Simulation summary

| compound | symmetry | case | lab value | method | remark | result |
|---|---|---|---|---|---|---|
| PbSi2Ge3 | #21 | -3% biaxial strain in the (010) plane | - | PBE | - | cell volume per atom 24.2 Å3/atom |
| Fe3Co10Ni | P3m1 | - | - | PBEsol | - | cell volume per atom 10.5 Å3/atom |
| Pt-Cu-Al compound PtCu4Al2 | #160 | -0.8% uniaxial strain along [0001] | - | PET-OMAD-S (machine-learned potential) | - | E(ε) − E(0) 0.472 meV atom⁻¹; uniaxial tensile stress (negative in compression) -1.456 GPa |
| ordered Hf0.375Ti0.625N | #47 | - | - | r2SCAN | doubtful: it includes the strain energy of another functional's geometry | E_form -1.95 eV per atom |
| cubic BaFeO3 | - | spins alternating (001) planes | - | BLYP | - | density of states N(E) averaged over approximately EF ± 0.4 eV 0.273 states/eV per atom; largest atomic spin magnetic moment 3.110 μ_B; total energy with respect to the ferromagnetically initialised solution 48.21 meV per Fe atom |
| Ga3N2P | #186 | at 1.5 GPa | - | MACE-MPA-0 (machine-learned potential) | - | cell volume per atom 14.1 Å3/atom |
| molybdenum tin silicide MoSnSi | #153 | -3% biaxial strain in the (0001) plane | - | LDA | - | calculated direct band gap 0.451 eV |
| Pt2GeSi | Pmm2 | on the lattice of Ni2GeSi | - | WC | - | density of states N(E) averaged over approximately EF ± 0.2 eV 0.394 states/eV per atom; mean Fermi velocity ⟨vF⟩ 6.784 10⁵ m/s |
| Th-Pb compound Th3Pb2 | #127 | - | - | LDA | - | density of states N(E) averaged over approximately EF ± 0.2 eV 1.012 states/eV per atom |
| ordered MgS0.25Te0.75 | #115 | +1.5% biaxial strain in the (001) plane, other dimensions held | - | PBE | - | calculated electronic band gap 2.02 eV |
| Fe-Co-Pd-Ni compound Fe2CoPd3Ni2 | #47 | - | - | MACE-MPA-0 (machine-learned potential) | - | cell volume per atom 13.1 Å3/atom |
| defect chalcopyrite CdGa2Se4 | I-4 | - | a = 5.743, c = 10.73 Å (defect chalcopyrite, 298 K), density = 5.32 g/cm³ (defect chalcopyrite) | r2SCAN | - | unit-cell edge length a 5.814 Å; lattice parameter c 10.81 Å; ρ_calc 5.160 g/cm3; ⟨dNN⟩ 2.456 Å |
| Ag-Cu-Bi compound Ag3Cu3Bi2 | #25 | - | - | vdW-DF-cx | - | calculated electronic band gap 0.00 eV |
| ordered Mg0.25Zn0.75O | #156 | -3% uniaxial strain along [0001] | Mg0.25Zn0.75O (alloy, P63mc): band gap = 3.83 eV (film, optical absorption) | HSE06@PBE | - | calculated electronic band gap 2.95 eV |
| Eu-Pt-Au compound Eu2PtAu | #225 | +2.4% biaxial strain in the (001) plane, other dimensions held | - | PBEsol | - | total magnetic moment per atom 3.47 Bohr magnetons per atom |
| zinc tin oxide ZnSnO3 | #12 | +0.8% biaxial strain in the (100) plane | - | PBE | - | maximum distance from Zn to its first-shell neighbors 2.060 Å; εzz (z normal to the (100) plane) -0.917 % |
| hafnium rhodium germanide HfRhGe | #189 | +2% uniaxial strain along [0001] | - | r2SCAN | - | density of states N(E) averaged over approximately EF ± 0.2 eV 0.520 states/eV per atom; E(ε) − E(0) 2.762 meV atom⁻¹; uniaxial tensile stress (negative in compression) 3.203 GPa |
| Cd3S2Se | #156 | - | - | PBEsol | - | hole effective mass mh* harmonically averaged over directions 0.273 m_e |
| manganese iron telluride Mn2FeTe3 | #167 | +3% biaxial strain in the (0001) plane, other dimensions held | - | PBEsol | doubtful | density of states N(E) averaged over approximately EF ± 0.4 eV 1.026 states/eV per atom; spin polarisation of the electronic states near the Fermi level -38.20 %; E(ε) − E(0) 10.83 meV atom⁻¹ |
| ordered W0.5Mo0.5Se2 | #164 | - | - | GFN1-xTB (tight binding) | - | cell volume per atom 19.3 Å3/atom |
| lithium lanthanum ruthenium oxide LiLa2RuO6 | #14 | -2.25% biaxial strain in the (010) plane | - | PW91 | - | calculated electronic band gap 0.32 eV |
| B2NP | #160 | - | - | PBEsol | - | bulk modulus K 222 GPa |
| In6P3As2Sb | #115 | - | - | PET-OMAD-S (machine-learned potential) | - | G_Hill 25.32 GPa; E_VRH 65.85 GPa; C11 93.71 GPa; C12 26.62 GPa; C13 44.15 GPa; C33 78.07 GPa |
| ordered Ti0.5Hf0.5 | #123 | - | - | PET-OMAD-S (machine-learned potential) | - | cell volume per atom 19.1 Å3/atom |
| LaFeAl2O6 | Fm-3m | - | - | PBE | not the ground state | total magnetic moment per atom 0.50 Bohr magnetons per atom |
| Eu3In2O5F2 | #139 | on the lattice of Ba3In2O5F2 | - | PBEsol | - | ⟨dNN⟩ 2.298 Å; Eu-site bond distance averaged over the first neighbor shell 2.879 Å |
| bismuth iron oxide BiFeO3 | #161 | -1.5% biaxial strain in the (0001) plane, other dimensions held | - | PBEsol | not the ground state | ⟨dNN⟩ 2.012 Å; distance from iron to the closest atom in its first coordination shell 1.921 Å; maximum distance from Fe to its first-shell neighbors 1.956 Å |
| calcium bismuth oxide CaBi2O4 | #74 | - | - | PBEsol | doubtful: it includes the strain energy of another functional's geometry | relative energy vs. the R3m polymorph -23.69 meV atom⁻¹ |
| ordered Ga0.75Al0.25N | #12 | - | Ga0.75Al0.25N (alloy, P63mc): band gap = 3.95 eV (film, 106 nm, 300 K, spectroscopic ellipsometry) | HSE06 | - | calculated direct band gap 3.003 eV |
| YCd4SbO4 | #123 | at 7.5 GPa | - | PBE | - | unit-cell edge length a 4.644 Å; lattice parameter c 7.880 Å; ρ_calc 7.078 g/cm3; ⟨dNN⟩ 2.298 Å; distance from antimony to the closest atom in its first coordination shell 2.874 Å; maximum distance from Sb to its first-shell neighbors 2.874 Å |
| ordered WSe1.25Te0.75 | #156 | +1.5% biaxial strain in the (0001) plane, other dimensions held | - | PBE+D3(BJ) | - | E(ε) − E(0) 5.886 meV atom⁻¹; mean biaxial stress (tension positive) 2.884 GPa |
| ordered InSe0.75S0.25 | #156 | - | - | PBE+D3(BJ) | - | ⟨dNN⟩ 2.623 Å; unit-cell edge length a 3.983 Å; ⟨d⟩ from the In site to its 4 NNs 2.663 Å |